vdW-DF2 run on BrCuSe3 (Pmna) finished: E_f = -0.17 eV atom⁻¹
optB86b-vdW run on wurtzite beryllium oxide finished: E_f = -2.93 eV atom⁻¹ [observed: formation enthalpy = -609.4 kJ/mol (298 K)]
vdW-DF-cx run on pyrite-type ruthenium disulfide finished: E_f = -0.69 eV atom⁻¹ [observed: formation enthalpy = -201 kJ/mol, or -0.694 eV/atom]
r2SCANh run on Bi2CaMg2 (P-3m1) finished: E_f = -0.74 eV atom⁻¹
DFT-r2SCAN run on sphene (calcium titanium silicate) (C2/c) finished: E_f = -3.32 eV atom⁻¹ [observed: CaTiSiO5 (sphene): formation enthalpy = -2598.7 kJ/mol, or -3.3667 eV/atom (298 K)]
HSE06+D3 run on defect chalcopyrite mercury gallium selenide finished: E_f = -0.61 eV atom⁻¹
BLYP run on C15 ZrZn2 (Fd-3m) finished: E_f = -0.23 eV atom⁻¹ [observed: formation enthalpy = -148 kJ/mol, or -0.512 eV/atom (298 K)]
RPA run on AuLa (Pnma), based on the r2SCAN crystal structure finished: E_f = -0.76 eV atom⁻¹
r2SCAN0 run on Ga2S5Sn2 (Pna21) finished: E_f = -0.71 eV atom⁻¹
B3LYP run on pseudobrookite-type magnesium dititanate finished: E_f = -3.33 eV atom⁻¹ [observed: formation enthalpy = -2509 kJ/mol, or -3.251 eV/atom (298 K, NIST-JANAF thermochemical tables)]
PET-OMat (a learned potential that was trained on PBE), at its own relaxed structure and not DFT's run on B33 HfPt finished: E_f = -1.15 eV atom⁻¹ [observed: formation enthalpy = -226 kJ/mol (experimental value quoted from Gachon et al.)]
DFT-HSE06 run on HgCdSBr (Cmmm) finished: E_f = -0.32 eV atom⁻¹